Benchmark for zircon-type ErVO4

Volume
- calculated, r²SCAN0: 12.74 Å³/atom
- calculated, PBE0: 12.93 Å³/atom
- calculated, LDA: 12.43 Å³/atom
- calculated, PBEsol: 12.82 Å³/atom
- calculated, PET-OMat-S (machine-learned potential): 13.46 Å³/atom
- calculated, optB88-vdW: 13.15 Å³/atom
- calculated, r²SCAN+D4: 12.86 Å³/atom
- calculated, PBE: 13.3 Å³/atom
- calculated, vdW-DF3-opt2: 13.01 Å³/atom
- calculated, r2SCAN: 12.94 Å³/atom
- calculated, r²SCANh: 12.85 Å³/atom
- calculated, HSE06: 12.94 Å³/atom
- calculated, revPBE: 13.59 Å³/atom
- calculated, B3LYP: 13.27 Å³/atom
- measured: 13.17 Å³/atom (diffraction)

Highest zone-center phonon (calculated without LO-TO splitting)
- calculated, r2SCAN: 924 cm⁻¹
- calculated, HSE06: 946 cm⁻¹
- measured: 890 cm⁻¹ (Raman)

C12
- calculated, SCAN: 59.5 GPa
- calculated, revTPSS: 50.2 GPa
- calculated, HSE06: 51.1 GPa
- calculated, r2SCAN: 54.9 GPa
- calculated, vdW-DF3-opt2: 54.1 GPa
- calculated, BEEF-vdW: 44.6 GPa
- calculated, RPBE: 41.6 GPa
- calculated, MS2: 58.3 GPa
- calculated, PBE0: 51.4 GPa
- calculated, rev-vdW-DF2: 52.9 GPa
- calculated, PBEsol: 55.2 GPa
- calculated, LDA: 63.1 GPa
- calculated, r²SCAN+rVV10: 58 GPa
- calculated, PBE: 48.2 GPa
- measured: 53 GPa (Brillouin scattering)

Lattice constant c
- calculated, PBEsol: 6.194 Å
- calculated, revTPSS: 6.241 Å
- calculated, HSE06: 6.219 Å
- calculated, optB86b-vdW: 6.245 Å
- calculated, r2SCAN: 6.233 Å
- calculated, PBE0: 6.219 Å
- calculated, rVV10: 6.317 Å
- calculated, PBE: 6.272 Å
- calculated, BEEF-vdW: 6.307 Å
- calculated, LDA: 6.136 Å
- calculated, r²SCAN+rVV10: 6.221 Å
- calculated, HSEsol: 6.169 Å
- calculated, vdW-DF-cx: 6.223 Å
- calculated, r²SCAN+D4: 6.224 Å
- measured: 6.28 Å (powder XRD)
- measured: 6.279 Å (zircon)
- measured: 6.274 Å (X-ray powder diffraction)
- measured: 6.272 Å (diffraction)

C44
- calculated, r2SCAN: 51.3 GPa
- calculated, PBE: 45.6 GPa
- calculated, optB88-vdW: 47.5 GPa
- calculated, vdW-DF2: 45.1 GPa
- calculated, LDA: 49.5 GPa
- calculated, PBE0: 51.9 GPa
- calculated, PBEsol: 47.6 GPa
- calculated, revTPSS: 47.2 GPa
- calculated, AM05: 47.4 GPa
- calculated, r²SCANh: 53 GPa
- calculated, HSE06: 51.7 GPa
- calculated, MS2: 47.7 GPa
- calculated, r²SCAN+D4: 51.8 GPa
- calculated, r²SCAN0: 55.5 GPa
- measured: 50.1 GPa (Brillouin scattering)